Calculated properties

compound  symmetry  case  experimental value  theory  remark  result
C4H7N3S2  No. 14  -  -  rVV10  -  shear modulus (Hill average) 5.83 GPa; Young's modulus (Hill average) 15.01 GPa; Poisson's ratio (Hill average) 0.287
C38-type manganese aluminum germanide  -  (001) in-plane biaxial strain of -2.25%  unstrained MnAlGe (Cu2Sb type, P4/nmm): saturation moment per atom 0.567 μB (spontaneous moment)  DFT-PBEsol  -  net moment 0.6 μB/atom
Ni2GeS4  Fd-3m  -3% biaxial strain in the (001) plane  -  PET-OMat-S (machine-learned potential)  -  volume 17 Å³/atom
Zr4Pt2NiPd  No. 1  P1 ordering, 67% unlike pairs  -  r2SCAN+rVV10  doubtful: it includes the strain energy of another functional's geometry  energy of formation -0.9 eV/atom
CS14  No. 166  1 GPa  -  HSE06+D3  -  calculated band gap 3.5 eV
butter of arsenic  No. 14  8 GPa  -  GLLB-SC  doubtful  mean electron mass 1.33 m_e
MgGa3  Pm-3m  -  -  DFT (r2SCAN)  -  density of states within about 0.2 eV of the Fermi level 0.327 states/eV per atom
iron monosilicide  No. 216  -  -  WC  doubtful: it includes the strain energy of another functional's geometry  energy relative to the P213 structure 1349 meV/atom
TiWMn4  No. 216  -  -  DFT-PBEsol  -  energy of formation -0.2 eV/atom
Ag7Cu3  No. 12  12 GPa  -  DFT-PBEsol  -  volume 14 Å³/atom
Sr2LuO3F  No. 129  -  -  optPBE-vdW  doubtful: it includes the strain energy of another functional's geometry  energy of formation -3.4 eV/atom
TiW3S6Se2  No. 166  -  -  DFT (r2SCAN)  -  density 6.969 g/cm³; mean distance to the nearest neighbour 2.441 Å; lattice constant a 6.778 Å; lattice constant c 17.06 Å; mean distance from the W site to its 6 nearest neighbours 2.460 Å
Sn4Ta4TeSe3  No. 107  -  -  rev-vdW-DF2  -  density of states within about 0.4 eV of the Fermi level 0.419 states/eV per atom
Fe5CoRh2  No. 139  (001) in-plane biaxial strain of -2.25%  -  WC  -  density of states within about 0.2 eV of the Fermi level 0.775 states/eV per atom; spin polarisation near the Fermi level -45.15 %; largest spin moment on one atom 2.864 μB
tristrontium diarsenide  No. 43  -  -  DFT (r2SCAN)  -  calculated band gap 1.2 eV
K2Ge2Se5  No. 14  -  volume 31.09 Å³/atom (100 K, diffraction)  DFT-PBEsol  -  volume 32 Å³/atom